Calculated properties

According to DFT (r2SCAN), a Cd_Ge center in stannite CZGS (1 in 4) has an a-axis length of 5.288 Å, a unit cell dimension c of 10.79 Å, an avg. dopant–NN distance (4 neighbors) of 2.475 Å and a ΔV_atom/V_atom of 1.869 %.
According to DFT-PBEsol, Ru substituting for V in Ta2VO6 (space group P42/mnm) (1 in 4) (remark: not the ground state; doubtful: the moment doesn't fit the electron count, so bands are partly filled on this k-mesh) has a net spin magnetization integrated over the cell of 8.333 μB and a maximum atom-resolved spin moment of 1.920 μB.
At the WC level, a (11-20)-oriented Ag3Cu4 surface (space group R-3m) (4.1 Å film) (remark: doubtful: the k-mesh, or the interpolation on it, may be too coarse) shows a work function of 4.28 eV.
According to hybrid DFT (HSE06), Ta5Nb4Pt (space group P4/mmm) has a calculated Eg of 0.00 eV.
According to r2SCAN+D3(BJ), an atomically thin sheet of nickel(IV) oxide (space group P63mc) (3 layers) has a me* of 0.84 m_0.
Measurements on SnSSe (alloy, P-3m1) find a band gap of 1.59 eV (nanostructure, diffuse reflectance). At the r2SCAN+D3(BJ) level, a V_Se^{×} center in SnSSe (space group P63mc) (24-atom cell) shows a calculated width of the largest electronic gap close to EF of 0.492 eV and a calculated E_gap (HOMO-LUMO) of 0.492 eV.
According to DFT (r2SCAN), a Ti_Lu center in zircon-type lutetium vanadate (1 in 6) has a net spin magnetization integrated over the cell of 1 μB and a maximum atom-resolved spin moment of 0.746 μB.
According to BEEF-vdW, a (11-20)-oriented SrNiGe2 surface (space group R-3m) (6.0 Å film) has a work function of 3.54 eV.
At the MACE-MPA-0+D3(BJ) (machine-learned potential) level, Li4Nb4SO7 (space group Cm) shows a GH of 77.17 GPa, a Hill Young's modulus EH of 198.1 GPa, a highest phonon frequency at q = 0 for the cell used in the calculation of 552.7 cm^-1, a formation energy referenced to the P63/mmc phases of LiNbO2 and LiNbS2 of 72.22 meV atom⁻¹, a ν (Hill average) of 0.283 and a longitudinal acoustic velocity (polycrystalline average) of 6.911 km s⁻¹.
According to HISS, the (001) surface of Fe4Pd4Ni (space group I4/mmm) (7.2 Å film) has a maximum atom-resolved spin moment of 3.476 μB.
At the DFT-PBEsol level, a (11-20)-oriented CoAg2Cu surface (space group R3m) (5.4 Å film) (remark: doubtful) shows an electronic density of states near the Fermi level (within about 0.2 eV) of 0.707 states/eV per atom and a spin polarization near the Fermi level of -36.55 %.
According to DFT-PBEsol, a (110)-oriented WPd2Ag surface (space group P4/mmm) (7.9 Å film) has a specific surface energy of 2.11 J m-2.
At the optB88-vdW level, an Ag_Cu center in chalcopyrite copper indium ditelluride (1 in 8) (remark: doubtful: it includes the strain energy of another functional's geometry) shows a substitutional energy of -0.03 eV.
At the hybrid DFT (HSE06) level, the (110) surface of Sr2Ru3O8 (space group C2/m) (5.4 Å film) shows a magnetic moment of 0.15 μB per atom.
According to DFT-PBEsol, Cd substituting for Pd (next to 5 Pd and 5 Ti) in Ti3Pd5 (space group P4/mmm) (20% Cd) has an electronic density of states near the Fermi level (within about 0.4 eV) of 0.913 states/eV per atom.
At the DFT (LDA) level, a (11-20)-oriented MgPb2S3 surface (space group P-3m1) (12.0 Å film) (remark: doubtful: the cells may differ in a second way, such as a distortion that only some of them made, so their differences needn't come from the stated change) shows an electron affinity χ of 3.72 eV.